DFT results

1. cubic double perovskite Ba₂YNbO₆, +1.5% biaxial strain in the (001) plane: HSE06@PBE calculated smallest direct gap 4.773 eV [experiment: unstrained Ba2YNbO6 (Fm-3m): band gap = 3.8 eV (powder, diffuse reflectance)]
2. In₆Al₂N₇As (Cm): r2SCAN meta-GGA density of states within about 0.4 eV of the Fermi level 0.052 states/eV per atom
3. hexagonal La₂O₂S (P3̄m1): DFT-LDA volume 19.0 Å³ per atom [experiment: volume = 19.70 Å³/atom (diffraction)]
4. Co7SnO12 (R-3): r2SCAN meta-GGA largest spin moment on one atom 1.730 μB
5. Ge4NH4I, sheet: DFT (PBEsol) (remark: doubtful) ionization potential 4.63 eV
6. Mg₃CdZn₂O₆ (P3m1), +1% biaxial strain in the (0001) plane: SevenNet-l3i5 (machine-learned potential) volume 13.2 Å³ per atom
7. Nd2Ti3Mn2Fe12 (R-3m): DFT (PBE) volume 14.6 Å³ per atom
8. Al₂SiO₅ (C2/c): rSCAN calculated band gap 6.85 eV [experiment: Al2SiO5 (Pnma): band gap = 9.1 eV (single crystal, XPS valence edge plus core-level electron energy loss onset)]
9. W₄BTe (I4̄m2): DFT (PBEsol) (remark: doubtful: it includes the strain energy of another functional's geometry) energy of formation 1.24 eV per atom
10. MgCdCuO₃ (Cmcm): PET-OMat-S (machine-learned potential) lowest optical phonon at the zone centre (negative if imaginary) 41.74 cm⁻¹
11. In₂PAs (R3m): PET-MAD-S 1.6 (machine-learned potential) volume 27.0 Å³ per atom
12. RhAl (P6̄m2): DFT (PBE) density of states at the Fermi level 0.771 states/eV per atom, mean Fermi velocity 4.717 10⁵ m/s
13. InPb₂NbO₆ (P4/mmm): mBJ hole mass (harmonic mean over directions) 0.746 m_e
14. Pt₂NiCu₉ (P4/mmm), -3% biaxial strain in the (110) plane: DFT-LDA energy relative to the unstrained cell 20.67 meV/atom, mean in-plane stress, positive in tension -9.716 GPa
15. Ta₃Nb₄Ru₇ (P4mm), +2.25% biaxial strain in the (001) plane: DFT (PBE) calculated band gap 0.00 eV
16. Sn5S3Se7 (Cm), +2.4% biaxial strain in the (010) plane: PBE+D3(BJ) (remark: doubtful) hole mass (harmonic mean over directions) 0.380 m_e